DFT results

According to rev-vdW-DF2, CoTeCl (P2_1/m, #11) has a lowest zone-centre optic mode frequency (negative when imaginary) of 101.8 1/cm. According to vdW-DF2, WMo2S2Te4 (P3m1, #156) (+2% uniaxial deformation along [11-20]) has a volume of 27 A^3/atom. At the PBEsol level, Be2SnGePAs3 (P1, #1) shows an orientationally averaged effective hole mass (harmonic average) of 0.195 m_0. According to SCAN, Al7PSb6 (I-4m2, #119) (+1.5% uniaxial deformation along [100]) has a calculated direct gap Eg,dir of 0.990 eV. According to LDA, NaMgBiI6 (P312) (remark: doubtful) has an orientationally averaged effective hole mass (harmonic average) of 1.165 m_0. At the GFN1-xTB (tight binding) level, NiAs-type aluminum arsenide (+2% uniaxial deformation along [0001]) (remark: doubtful: it relaxed to a cell whose proportions differ from the given one's by over 8%) shows a volume of 17 A^3/atom. Experimentally, unstrained AlAs (F-43m) has a volume of 22.67 Å³/atom (diffraction). At the r2SCAN level, In4AlP4Sb (R3m, #160) (+1% uniaxial deformation along [0001]) shows a cell parameter a of 4.188 Å, a unit cell dimension c of 52.28 Å, a theoretical density of 4.592 g/cm3, an avg. NN distance rNN of 2.538 Å, a shortest P–neighbor distance in the first coordination shell of 2.369 Å and a longest P–neighbour distance in the first coordination sphere of 2.572 Å. According to MS-B86bl, Sc3Ir2Hg3 (P-62m, #189) has a calculated band gap of 0.0 eV. At the PBEsol level, Pb8S5SeTe2 (P2/m, #10) (+4.5% uniaxial deformation along [001]) shows a volume of 28 A^3/atom. According to PBEsol, Ca2FeCuO4 (Cmmm) has an electronic DOS in a window of about ±0.2 eV centered on the Fermi energy of 0.255 states/eV per atom, a near-EF spin polarization of -24.89 % and a largest local spin magnetic moment μ_spin of 2.628 μB. According to r2SCAN+D3(BJ), carbon dioxide (P4_2/mnm, #136) has a ΔE (vs. Pa-3 phase) of 8.81 meV/atom. According to r2SCAN, LuAgO2 (P63/mmc) has a GH of 30.38 GPa, a Hill-averaged Young's modulus of 84.20 GPa, a C11 of 190.5 GPa, a C12 of 63.05 GPa and a C13 of 82.85 GPa.